First-principles data

| Compound | Symmetry | Case | Theory | Result | experimental value |
|---|---|---|---|---|---|
| CoNiAs2 | P-3m1, trigonal | (11-20) slab, 7.2 Å film | DFT (r2SCAN) | density of states within about 0.2 eV of the Fermi level 0.557 states/eV per atom | - |
| rutile GeO2 | P42/mnm | (001) surface, 4.3 Å film | PBEsol+D3(BJ) | computed band gap 0.68 eV | bulk GeO2 (rutile, P42/mnm): band gap = 4.68 eV (10 K, optical absorption) |
| rock salt sodium bromide | Fm-3m, cubic | (110) slab, 12.6 Å film | DFT (r2SCAN) | electron affinity 1.78 eV | NaBr (Fm-3m): electron affinity = 0.4 eV (experimental parameter quoted from the review by Poole et al.) |
| CaNi2As2 | I4/mmm, tetragonal | (100) slab, 6.2 Å film | PW91 | computed band gap 0.00 eV | bulk CaNi2As2 (I4/mmm): band gap = 0 eV (a metal, no gap) |